First-principles data

According to r2SCAN, NdMgAl44Si14 (P4/m) has a calculated density of 3.05 g/cm^3, a signed distance to the hull of all other phases (positive above) of 182 meV/atom and a D(E_F) of 0.38 per eV per atom. At the r2SCAN+rVV10 level, the (01-1) surface of Sr16Ge3As2Te7 (P1) shows a surface energy of 0.68 J m-2. At the PBEsol level, TbKGeSeS₃ (P2₁2₁2₁) (remark: 4f levels left out) shows a calculated E_g (direct) of 2.15 eV. According to r2SCAN, SrBe2As2 (Pnma) has a volume per atom of 18.3 Å³/atom. At the r2SCAN level, the (001) surface plane of ThCu₂BaS₄ (C2/m) shows a surface energy of 0.39 J m-2. At the r2SCAN level, Zr₃₀BeIn₄CBi₁₈ (P31m) shows a bulk modulus K of 101 GPa. According to a hybrid's calculation of manganese's light (HSE06 ΔSCF on r2SCAN+U's structure, scaled to measurement), PtMg₂O₄ (P4₁22) has a Mn²⁺ emission energy of 2.19 eV. According to HSE06, YLi₃I₆ (C2) has a calculated E_g (direct) of 4.06 eV. According to r2SCAN, Ga₂₃Ru₈Mg (Cm) has a volume per atom of 17.6 Å³/atom. At the r2SCAN level, Lu₃As₅O₁₂ (R3) shows a formation enthalpy of -2.30 eV atom⁻¹. According to r2SCAN, AlScO₃ (R-3) has a calculated E_g (direct) of 5.12 eV. According to perturbation theory for the dielectric response (r2SCAN), RbSbO₃ (R-3) has an optical dielectric constant entering the Fröhlich polaron model of 3.09. According to r2SCAN+rVV10, SiOS (C2) has a volume per atom of 20.1 Å³/atom. At the r2SCAN level, the (001) surface plane of Ag₄NiTi₄ (I4/mmm) shows a surface energy of 0.99 J m-2. According to r2SCAN, Au₄Ti₅ (I4/mmm) has a net magnetization of 0.00 μB/atom. According to r2SCAN, Mo₃La₂O₁₂ (C2/c) has a formation enthalpy of -2.74 eV atom⁻¹. In the lab, it shows a formation enthalpy of -4324 kJ/mol, or -2.636 eV/atom (monoclinic). According to r2SCAN, Cd₂MgLi₃Te₃Br₃ (Pmn2₁) has a calculated E_g (direct) of 1.97 eV. According to r2SCAN, Mg₃LaKSb₄O₁₅ (P-3) has a calculated energy band gap of 2.86 eV. According to r2SCAN, the (10-12) surface of ZrNbC2 (P63/mmc) has a surface energy of 2.37 J m-2. At the r2SCAN level, RbCuPdSe5 (P21/m) shows a formation enthalpy of -0.51 eV atom⁻¹. According to HSE06, NiAs-type BaO has a calculated energy band gap of 3.80 eV. As measured, BaO (Fm-3m) has a band gap of 4.2 eV (single crystal). At the r2SCAN level, Ti₆O₇N₃ (Cm) shows a calculated density of 4.04 g/cm^3, a signed distance to the hull of all other phases (positive above) of 14 meV/atom, an E_coh per atom of 6.69 eV atom⁻¹ and a D(E_F) of 0.21 per eV per atom. At the HSE06 level, Ru₂Ca₂Sr₂O₉ (P321) shows a net magnetization of 0.00 μB/atom. According to r2SCAN, Ir₈Sr₃NaKSi₈ (I4mm) has an area-weighted mean surface energy from the Wulff construction of 0.37 J m-2, a Wulff area fraction of the main facet family of 83 %, a Wulff shape flatness of 9.36, an equilibrium crystal shape (ECS) elongation of 1 and an equilibrium morphology sphericity of 0.46. According to r2SCAN+rVV10, GaAsO₄ (Cmcm) has a DOS effective mass of electrons m_de of 0.32 m_e, a m*_DOS,h of 2.92 m_e, a minimum interband spacing to the next-higher band over near-edge electron states of 2.66 eV, a lightest principal electron mass of 0.28 m_e, a heaviest principal electron mass of 0.38 m_e and an energy separation between the CBM and the opposite-spin conduction band edge of 0.00 eV. According to r2SCAN, the (10-11) surface plane of Zr₂LaN₃ (P-3m1) has a workfunction of 2.31 eV. At the r2SCAN+rVV10 level, Ca8Ga2As2Se7 (P-3m1) shows a volume per atom of 24.9 Å³/atom. At the r2SCAN level, Th₂Sc₂O₇ (Fd-3m) shows a net magnetization of 0.00 μB/atom. According to the study of a defect in DD-RSH-CAM (with r2SCAN+rVV10's lattice and size correction), a Te-site vacancy in AgBaTeF (P4/nmm) has an E_C − E_D (DD-RSH-CAM) of 2.27 eV, a defect acceptor level above the VBM (DD-RSH-CAM) of 2.70 eV and a deepest defect level from the nearest band edge (DD-RSH-CAM) of 0.80 eV. At the r2SCAN level, Ni₈La₁₆O₃₃ (I-4) (remark: with most of the surface rearranged) shows an equilibrium crystal shape (ECS) elongation of 1, a Wulff shape flatness of 1, an area-weighted mean surface energy from the Wulff construction of 1.11 J m-2, an energy of formation of a 5 nm nanocrystal of -2.821 eV atom⁻¹ and an equilibrium morphology sphericity of 0.94. According to HSE06, Sc2Te2Se (Fddd) has a calculated E_g (direct) of 0.84 eV. According to r2SCAN, the (100) surface plane of GaIr₂ (P2/m) has a surface energy of 1.72 J m-2.